Cu6AsPS4Se4 in No. 38
functional: LDA
computed band gap E_g: 0.00 eV

VWRu, (100)-cut slab, with a thickness of about 8 Å
functional: vdW-DF3-opt2
density of states within about 0.2 eV of the Fermi energy: 0.991 states/eV per atom

Sr4PtPd5P6 in Immm, neutral Pd vacancy (site 3 of 3), 32-atom cell
functional: GGA-PBEsol
density of states within about 0.4 eV of the Fermi energy: 0.366 states/eV per atom

Ge2Si in No. 141, (101) slab, slab thickness 11.6 Å, H-passivated
functional: GGA-PBEsol
computed band gap E_g: 0.90 eV

MgInAl in No. 129, (100) slab, 9.3 Å thick layer
functional: r2SCAN+rVV10
remark: doubtful
density of states within about 0.2 eV of the Fermi energy: 0.402 states/eV per atom

Sn2Te2Se in R-3m
functional: LDA
enthalpy of formation: -0.25 eV per atom

SrPd2Al in No. 166
functional: r2SCAN+rVV10
volume per atom: 21.8 Å³/atom

ordered In0.75Ga0.25Te0.125Se0.875, Cd_{In} defect (site 3 of 6) in a sheet, on 1 of 12 sublattice sites
functional: HSE
remark: doubtful
CBM depth below vacuum: 5.51 eV

InAu2Sb in P4/mmm
functional: HISS
computed band gap E_g: 0.00 eV

CaGe3 in No. 139, (100) slab, 7.6 Å thick layer
functional: GGA-PBEsol
density of states within about 0.2 eV of the Fermi energy: 0.421 states/eV per atom

Sc5Ru4Rh in No. 123, (110) slab, 9.0 Å thick layer
functional: PET-MAD-S 1.6 (machine-learned potential)
surface energy σ: 2.13 J/m^2

scheelite-type LuVO4, Ti_{Lu} defect, on 1 of 4 sublattice sites
functional: DD-r2SCANH
remark: doubtful
computed max. energy gap near E_F: 2.521 eV
lab value: undoped LuVO4 (I41/amd): band gap = 3.8 eV (single crystal)

TiSi3O8 in No. 143, V_{O}^{×} defect (site 4 of 4), 36-atom cell, chemical potentials of the pure elements
functional: r²SCAN
E_form: 5.73 eV

MgZnSiO4 in No. 12, In_{Si} defect, on 1 of 4 sublattice sites
functional: Hartree-Fock
remark: doubtful
computed max. energy gap near E_F: 10.38 eV

MoIrAl, (001)-cut slab, approximately 11 Å in thickness, {10-10}-oriented in the parent hexagonal frame, copper in place of the outermost aluminum
functional: GGA-PBEsol
vacuum work function: 5.28 eV

Ti3W in Cmcm, (001) surface, 8.8 Å film
functional: r²SCAN
vacuum work function: 4.30 eV

AgS2 in No. 69, Hg_{Ag} defect, on 1 of 10 sublattice sites
functional: r²SCAN
remark: doubtful: it includes the strain energy of another functional's geometry
substitutional energy: 0.63 eV

ordered Mg0.2Zn0.8S0.8Te0.2 in No. 160, (11-20) slab, 5.9 Å thick layer
functional: HISS
VBM depth below vacuum: 6.39 eV

CaGa4O7 in No. 15, Cu_{Ga} defect (site 2 of 2), on 1 of 8 sublattice sites
functional: r2SCAN+D3(BJ)-ATM
remark: doubtful
computed max. energy gap near E_F: 1.913 eV

SrCa2In4O9 in R32
functional: SevenNet-0+D3(BJ) (machine-learned potential)
enthalpy of formation: -2.15 eV per atom

Ag2Cu7 in R-3, (11-20) surface, 9.1 Å film
functional: r²SCAN
remark: doubtful: the k-mesh, or the interpolation on it, may be too coarse
vacuum work function: 4.47 eV

ordered MgTe0.25Se0.25S2.5 in No. 2
functional: r²SCAN
mean interatomic distance between selenium and its 6 nearest neighbouring atoms: 2.645 angstrom

LaCoGe3 in I4mm, (100) surface, 4.3 Å film
functional: HSE
computed band gap E_g: 0.00 eV
lab value: bulk LaCoGe3 (I4mm): band gap = 0 eV (a metal, no gap)

BaIr2BAs in No. 107, (100) slab, 6.0 Å thick layer
functional: r²SCAN
vacuum work function: 4.03 eV